First-principles data

YAlO3 [R32], +1.2% uniaxial strain along [1-100] / DFT (PBEsol) / unit-cell edge length a 5.378 Å / length of lattice vector c 13.71 Å / mass density 4.793 g/cm^3 / mean nearest-neighbour (NN) spacing 2.003 Å / shortest Al–neighbor distance in the first coordination shell 1.955 Å / longest center-to-vertex distance in the Al coordination polyhedron 1.996 Å; vs expt.: unstrained YAlO3 (orthorhombic perovskite, Pnma): density 5.35 g/cm³
HgZnTe2 [P-4m2], -1.5% uniaxial strain along [110] / DFT (PBEsol) / unit-cell edge length a 4.421 Å / length of lattice vector c 6.346 Å / mass density 6.979 g/cm^3 / mean nearest-neighbour (NN) spacing 2.684 Å / shortest Zn–neighbor distance in the first coordination shell 2.644 Å / longest center-to-vertex distance in the Zn coordination polyhedron 2.644 Å
La3In4Ge [I4/mcm], -0.75% biaxial strain in the (110) plane / DFT (PBEsol) / unit-cell edge length a 8.556 Å / length of lattice vector c 11.90 Å / mass density 7.231 g/cm^3 / mean nearest-neighbour (NN) spacing 3.006 Å / shortest In–neighbor distance in the first coordination shell 2.926 Å / longest center-to-vertex distance in the In coordination polyhedron 3.550 Å; vs expt.: unstrained La3In4Ge (I4/mcm): a = 8.517, c = 11.902 Å (single crystal, single-crystal X-ray diffraction)
Ti3VO8 [Cm], -0.5% biaxial strain in the (001) plane / DFT (PBE) / unit-cell edge length a 12.22 Å / cell parameter along the b axis 3.743 Å / length of lattice vector c 6.616 Å / mass density 3.700 g/cm^3 / mean nearest-neighbour (NN) spacing 1.843 Å / shortest V–neighbor distance in the first coordination shell 1.666 Å
Y2Sc2InN5 [R3m] / DFT (PBE) / unit-cell edge length a 3.349 Å / length of lattice vector c 40.47 Å / mass density 5.737 g/cm^3 / mean nearest-neighbour (NN) spacing 2.338 Å / shortest Sc–neighbor distance in the first coordination shell 2.277 Å / longest center-to-vertex distance in the Sc coordination polyhedron 2.332 Å
PbSi [I-4m2] / DFT (PBE) / unit-cell edge length a 5.598 Å / length of lattice vector c 3.147 Å / mass density 7.924 g/cm^3 / mean nearest-neighbour (NN) spacing 2.907 Å
Al3InN4 [P63mc], +3% biaxial strain in the (0001) plane / DFT (PBEsol) / unit-cell edge length a 6.610 Å / length of lattice vector c 5.094 Å / mass density 4.338 g/cm^3 / mean nearest-neighbour (NN) spacing 1.947 Å / shortest In–neighbor distance in the first coordination shell 2.147 Å / longest center-to-vertex distance in the In coordination polyhedron 2.195 Å
GeSi2O6 [C222], -0.5% biaxial strain in the (001) plane / DFT-LDA / unit-cell edge length a 5.085 Å / cell parameter along the b axis 8.940 Å / length of lattice vector c 5.681 Å / mass density 2.891 g/cm^3 / mean nearest-neighbour (NN) spacing 1.620 Å / shortest O–neighbor distance in the first coordination shell 1.605 Å